{"compound": "Mg5 Pb1 Se4 Te2", "space_group": "Cm, monoclinic", "method": "PET-OMat-S+D3(BJ) (machine-learned potential)", "K0 [GPa]": 35}
{"compound": "Sb1 Sc1 Se2 Te1", "space_group": "R3m, rhombohedral", "method": "PET-OMAD-S+D3(BJ) (machine-learned potential)", "K0 [GPa]": 50}
{"compound": "Co1 Ni1 Si3 V1", "space_group": "R3m, rhombohedral", "method": "DFT (PBEsol)", "K0 [GPa]": 190}
{"compound": "NiIn2", "space_group": "I4/mcm", "method": "PET-OMat-S (machine-learned potential)", "K0 [GPa]": 57}
{"compound": "Al1 Ga4 In1 N6", "space_group": "P3, trigonal", "method": "GFN1-xTB (tight binding)", "K0 [GPa]": 95}
{"compound": "AuCuSb", "space_group": "Pmm2", "method": "PET-OMat-S (machine-learned potential)", "K0 [GPa]": 91}
{"compound": "C3 Ta2 V1", "space_group": "I4/mmm, tetragonal", "method": "MACE-MPA-0 (machine-learned potential)", "K0 [GPa]": 334}
{"compound": "MoB2", "space_group": "P63/mmc", "method": "PET-OMAD-S (machine-learned potential)", "K0 [GPa]": 272, "measured": "MoB2 (R-3m): bulk modulus 314 GPa (powder, synchrotron XRD in diamond anvil cell to 24.1 GPa)"}
{"compound": "Mo3 Ta1 Ti2", "space_group": "Cmmm, orthorhombic", "method": "DFT (PBEsol)", "K0 [GPa]": 204}
{"compound": "Lu1 Ni4 Sb4 Y3", "space_group": "P-43m, cubic", "method": "PET-OMat-S (machine-learned potential)", "K0 [GPa]": 93}
{"compound": "fcc Au", "method": "r2SCAN+rVV10", "K0 [GPa]": 168, "measured": "bulk modulus 173 GPa (fcc, 293 K, adiabatic, from elastic moduli)"}
{"compound": "Ni3Al4", "space_group": "C2/m", "method": "MEAM (force field)", "remark": "doubtful: it relaxed to a cell whose proportions differ from the given one's by over 8%", "K0 [GPa]": 142}
{"compound": "Cu4 Li3 Na1 O4", "space_group": "Imm2, orthorhombic", "method": "MACE-MPA-0 (machine-learned potential)", "K0 [GPa]": 57}
{"compound": "C1 Si7", "space_group": "P-43m, cubic", "method": "MACE-MPA-0 (machine-learned potential)", "K0 [GPa]": 81}
{"compound": "Cd1 Hg1 S3 Zn1", "space_group": "P3m1, trigonal", "method": "MACE-MPA-0 (machine-learned potential)", "K0 [GPa]": 53}
{"compound": "Al6 As4 P1 Sb1", "space_group": "Cm, monoclinic", "method": "DFT (PBEsol)", "K0 [GPa]": 71}
{"compound": "Al1 Cu2 In1 O4", "space_group": "R-3m, rhombohedral", "method": "DFT (PBEsol)", "K0 [GPa]": 152}
{"compound": "NaCuZn2H6", "space_group": "Fm-3m", "method": "DFT (PBE)", "K0 [GPa]": 62}
{"compound": "Ge2 S1 Se1", "space_group": "P2₁/m, monoclinic", "method": "rVV10", "K0 [GPa]": 30}
{"compound": "C6 Si3 Ta1 Ti2", "space_group": "P3m1, trigonal", "method": "PET-OMAD-S (machine-learned potential)", "K0 [GPa]": 189}
{"compound": "O8 Ru1 Ta1 Ti2", "space_group": "Immm, orthorhombic", "method": "MACE-MPA-0 (machine-learned potential)", "K0 [GPa]": 208}
{"compound": "Al2 N1 P1", "space_group": "P3m1, trigonal", "method": "DFT (LDA)", "K0 [GPa]": 119}
{"compound": "Na1 O6 Ta2", "space_group": "Fd-3m, cubic", "method": "MACE-MPA-0 (machine-learned potential)", "K0 [GPa]": 88}
{"compound": "C3 Sc1 Zr2", "space_group": "I4/mmm, tetragonal", "method": "PET-OMAD-S (machine-learned potential)", "K0 [GPa]": 205}